Simulation summary

NbGaSi (Cmcm) was studied in r2SCAN, where its magnetic moment equals 0.00 μB per atom.
BaCo2P2 (I4/mmm) was studied in r2SCAN, where its calculated density equals 5.90 g/cm³, its energy above the convex hull of competing phases equals -92 meV per atom, its cohesive energy (E_coh) equals 4.51 eV atom⁻¹ and its DOS at the Fermi level equals 0.48 per eV per atom.
O5 Ta2 (Pmmn) was studied in HSE06, where its volume per atom equals 13.8 A^3/atom. When O5 Ta2 (Pmmm) is measured, the volume is 12.73 Å³/atom (diffraction).
Ga1 In2 La1 N4 (I-42m) was studied in r2SCAN, where its heat of formation equals -0.50 eV atom⁻¹.
In5 Se1 (C2/m) was studied in r2SCAN+rVV10, where its volume per atom equals 26.8 A^3/atom.
Within HSE06, La5Y3O12 (P3m1) is found to have a computed smallest direct gap of 5.57 eV, a computed band gap including spin-orbit coupling of 5.36 eV, a calculated density of 6.26 g/cm³ and an energy above the convex hull of competing phases of 65 meV per atom.
Within r2SCAN, Hg1 Rh2 S4 (P2/m) is found to have a volume per atom of 21.1 A^3/atom.
Within r2SCAN, V_O[0] in Mn3 O10 Se3 (C2/m) (under oxygen-rich conditions) is found to have a formation energy of 2.26 eV.
Within r2SCAN, Ga4 Mg3 Pt17 (Pmmm) is found to have a heat of formation of -0.58 eV atom⁻¹.
Ga1 Te1 (P-3m1) was studied in the study of doping limits (r2SCAN+rVV10, against HSE06's band edges), where its p-type pinning energy relative to the VBM equals -1.55 eV and its n-type doping limit (E_CBM − EF) equals -0.09 eV.
Within optB86b-vdW, N1 O1 Pa1 (Pnma) is found to have a calculated density of 11.00 g/cm³ and an energy above the convex hull of competing phases of -139 meV per atom.
Within r2SCAN, HfPdGe (F-43m) is found to have a volume per atom of 18.9 A^3/atom.
Within r2SCAN, Fe5 Ga1 Ni6 (P-3m1) is found to have a calculated density of 8.54 g/cm³, an energy above the convex hull of competing phases of 62 meV per atom, a cohesive energy (E_coh) of 4.60 eV atom⁻¹ and a DOS at the Fermi level of 0.61 per eV per atom.
As1 Cu2 P1 S4 (Pmn21) was studied in r2SCAN, where its calculated density equals 3.37 g/cm³, its energy above the convex hull of competing phases equals 139 meV per atom and its cohesive energy (E_coh) equals 3.40 eV atom⁻¹.
Gd2 Hf1 Mg1 O6 (P21/c) was studied in r2SCANh, where its magnetic moment equals 0.00 μB per atom.
Rb5AuSe2 (I4/mcm) was studied in the study of doping limits (r2SCAN+rVV10, against HSE06's band edges), where its p-type pinning energy relative to the VBM equals 0.16 eV and its n-type doping limit (E_CBM − EF) equals 0.21 eV.